First-principles data

Formula, Symmetry, System, Method, Remark, E_f [eV/atom], observed
ZrTaNbN, No. 99, 1 + 1 superlattice, DFT (LDA), doubtful: it includes the strain energy of another functional's geometry, -1.03, -
Y4O, No. 15, -, DFT (PBEsol), -, -1.16, -
AlB2-type molybdenum diboride, -, -, DFT (PBEsol), -, -0.35, "formation enthalpy -96.2 kJ/mol (hexagonal, 298 K)"
PtCoO2, R-3m, -, SCAN, doubtful: it includes the strain energy of another functional's geometry, -1.23, -
MoRuCo, No. 194, -, DFT (PBEsol), -, -0.03, -
Sr4Pt2AuZn, No. 187, -, BLYP, doubtful: it includes the strain energy of another functional's geometry, -0.75, -
PdPtZn2O4, No. 166, 1 + 1 superlattice, DFT (PBEsol), -, -0.83, -
α′-Ag3In, No. 221, -, DFT (r2SCAN), -, -0.03, -
ZrTa2N, No. 129, -, DFT (PBEsol), -, -0.95, -
RbHTe, No. 11, -, TM, -, -0.56, -
AgAuCu2Co2Sn2, No. 47, 2 + 2 superlattice, DFT (r2SCAN), -, 0.19, -
Ba2La2Cu2Se3S3, No. 2, 2 + 2 superlattice, DFT (r2SCAN), -, -1.91, -
Sb2SSe2, -, atomically thin sheet, r2SCAN+D3(BJ), -, -0.24, -
TbYCuInC, No. 25, 2 + 2 superlattice, DFT (PBEsol), -, -0.27, -
antifluorite dimagnesium silicide, -, -, WC, doubtful: it includes the strain energy of another functional's geometry, -0.17, formation enthalpy -67 kJ/mol
NbS2, R-3m, -, r2SCAN-L, doubtful: it includes the strain energy of another functional's geometry, -1.16, NbS2 (phase not stated): formation enthalpy -356 kJ/mol (298.15 K)